Simulation summary

At the GGA-PBEsol level, Fe₂Pb₂MgS₅ [#160] shows a computed energy gap of 0.00 eV.

According to PET-MAD-S 1.6 (machine-learned potential), Cd₅SSeTe₃ [#160] has a heat of formation of -0.63 eV/atom.

At the HSE level, 2H-AlP (+2% equibiaxial strain in (0001)) shows a computed E_g^dir of 2.871 eV. In the lab, unstrained AlP (zincblende, F-43m) shows a smallest direct gap of 3.62 eV (300 K, excitonic gap, photoluminescence).

According to PBEsol+SOC, FeCu4S4 [I-42m] (+3% uniaxial strain along [001]) has a magnetic moment of 0.44 μB per atom.

At the SevenNet-0+D3(BJ) (machine-learned potential) level, Hf₂GeSiO₈ [#12] shows an atomic volume of 10.6 Å³ per atom.

At the LDA level, cinnabar (HgS) [#154] (-1.6% equibiaxial strain in (112̄0)) shows an atomic volume of 21.6 Å³ per atom. Measurements on unstrained HgS (P3221) find a volume of 23.55 Å³/atom (diffraction).

At the r2SCAN+SOC level, NiPtSi [#156] shows a density of states N(E) averaged over approximately E_F ± 0.2 eV of 0.369 states/eV per atom.

At the SevenNet-0 (machine-learned potential) level, ReRh2 [Cmcm] shows a lowest Γ-point phonon frequency excluding acoustic modes (imaginary reported as negative) of 34.20 1/cm.